Simulation summary

## CdMgSSe [R3m], (11-20) surface, 8.3 Å film
PBEsol results
VBM depth below vacuum: 6.10 eV

## ordered Hf0.5Zr0.5Se2 [C2/m], freestanding sheet, 2 layers
WC results
electron affinity χ: 5.23 eV

## PdSeS [P21/c], (001) surface, 11.6 Å film
PBEsol results
average nearest-neighbor distance: 2.269 Å
slab thickness between the outermost nuclei: 10.59 Å
minimum interatomic distance: 2.061 Å

## Ga2AlPAs2 [Cm], (010) surface, 4.0 Å film
PBEsol+D3(BJ) results
VBM depth below vacuum: 5.54 eV

## Heusler MnCo2Si
revPBE results
electronic density of states near the Fermi level (within about 0.4 eV): 0.351 states/eV per atom
spin polarisation of the electronic states near the Fermi level: 67.18 %
largest on-site spin moment: 2.832 Bohr magnetons
experiment: ordered moment = 3.6 μB (L21, for Mn)

## CoAgSi4 [R-3m], neutral native Ag interstitial (Ag_i), 24-atom cell, from the pure elements
PBEsol results
defect formation enthalpy ΔHf: 0.51 eV

## BiSc2N3 (010) [Immm], 4.8 Å film
HSE06 results
computed bandgap energy: 2.73 eV

## PdTa2S3Se3, P substituting for Se (site 1 of 3) in a sheet, 1 in 9
PBE results
a-axis length: 3.317 Å
b-axis length: 18.71 Å
geometric thickness (center to center of the outermost atoms): 3.649 Å
avg. dopant–NN distance (3 neighbors): 2.501 Å
ΔA_atom/A_atom: -0.972 %

## Co6NiRuSi16 [Fm-3m]
PBEsol results
density: 5.159 g/cm3
average nearest-neighbor distance: 2.313 Å
a-axis length: 10.74 Å
average distance from Ni to its 8 nearest neighbors: 2.342 Å
average distance from Ru to its 8 nearest neighbors: 2.405 Å

## Au3Bi (100) [Pmmn], 11.6 Å film
LDA results
remark: doubtful
electronic density of states near the Fermi level (within about 0.2 eV): 0.376 states/eV per atom

## HfMo2Si6 (001) [C222], 13.0 Å film
r2SCAN results
E_vac − EF: 4.18 eV

## ordered RuGe0.5Si0.5 [Pmn21]
PBEsol results
minimum optical phonon frequency ω_min at the Γ point (imaginary modes negative): 122.6 cm^-1

## Zr5CN4 (110) [I4/mmm], 9.2 Å film
PBE results
E_vac − EF: 2.37 eV

## MgAl2 [I4/mmm], neutral Al-on-Mg antisite defect (Al_Mg), 27-atom cell
RPBE results
electronic density of states near the Fermi level (within about 0.4 eV): 0.420 states/eV per atom

## 15R-zinc sulfide (11-20), 3.8 Å film
PBE results
VBM depth below vacuum: 6.17 eV
experiment: ZnS (phase not stated): ionisation energy = 7.5 eV

## ZrNiGe2 [Pmn21]
LDA results
formation energy: -0.53 eV/atom

## ordered Ga0.75Al0.25P0.75Sb0.25 [Pmm2]
PBEsol results
density: 4.242 g/cm3
average nearest-neighbor distance: 2.393 Å
a-axis length: 3.968 Å
b-axis length: 7.948 Å
c lattice constant: 5.596 Å
average distance from P to its 4 nearest neighbors: 2.383 Å

## alpha-cristobalite silica (100), 10.1 Å film
HSE06 results
VBM depth below vacuum: 8.92 eV
experiment: SiO2 (amorphous): ionisation energy = 9.4 eV

## ordered Sb2S1.5Se1.5 [Pm], As incorporated on the Se sublattice (As_Se) (site 3 of 6), 16.7% As
r2SCAN+D3(BJ) results
computed largest eigenvalue gap in the neighborhood of the Fermi level: 0.716 eV
computed energy gap between occupied and unoccupied states: 0.000 eV
experiment: Sb2S1.5Se1.5 (alloy, Pnma): band gap = 1.33 eV (nanostructure, optical absorption)

## SnCaZn2Hf4O12 [Immm]
PBEsol results
average volume per atom: 12.2 Å³ per atom

## CuPdSn8 [C222]
PET-OMat-S (machine-learned potential) results
G_Hill: 15.54 GPa
Young's modulus (Voigt–Reuss–Hill average): 41.93 GPa
maximum phonon frequency at Γ (simulation cell): 153.9 cm^-1
mixing enthalpy with respect to Ccce CuSn4 and Ccce PdSn4: -3.239 meV per atom
νH: 0.349
polycrystalline P-wave velocity: 3.000 km s⁻¹

## ThCr2Si2-type LaPd2As2 (100), 4.3 Å film
r2SCAN results
computed bandgap energy: 0.00 eV
experiment: bulk LaPd2As2 (ThCr2Si2 type, collapsed tetragonal, I4/mmm): band gap = 0 eV (a metal, no gap)

## Nb2VCN2 (110) [I4/mmm], 6.5 Å film
r2SCAN results
electronic density of states near the Fermi level (within about 0.2 eV): 0.628 states/eV per atom

## C54 TiSi2 [Fddd], (010) surface, 10.2 Å film
LDA results
electronic density of states near the Fermi level (within about 0.2 eV): 0.567 states/eV per atom

## GdLi (110) [Pm-3m], 5.2 Å film
PW91 results
E_vac − EF: 3.07 eV

## NbS2, sheet
LDA results
electronic density of states near the Fermi level (within about 0.4 eV): 0.695 states/eV per atom

## SnPtS3Se [Pm], freestanding sheet, 1 layer
HSE06@PBE results
computed smallest valence-to-conduction band gap at the same k-point: 2.460 eV

## ordered Sc0.75Al0.25N [R-3m], Ti incorporated on the Sc sublattice (Ti_Sc) (site 1 of 2), 1 in 12
LDA results
remark: doubtful: it includes the strain energy of another functional's geometry
substitutional energy: 0.11 eV

## wolframite-type indium vanadate (010) [P2/c], 11.5 Å film
SevenNet-0 (machine-learned potential) results
E_surf: 0.46 J/m2

## alpha-lead(II) oxide [P4/nmm], freestanding sheet, 3 layers
rev-vdW-DF2 results
VBM depth below vacuum: 4.42 eV

## PbZrSe3 [Cm]
PBE results
remark: doubtful: the average over energy may be far from the value at the Fermi level itself, and can even change the other way
electronic density of states near the Fermi level (within about 0.4 eV): 0.239 states/eV per atom

## rocksalt lead telluride (001), 9.7 Å film
PBEsol results
VBM depth below vacuum: 4.52 eV
experiment: PbTe (Fm-3m): ionisation energy = 4.9 eV (photoemission threshold)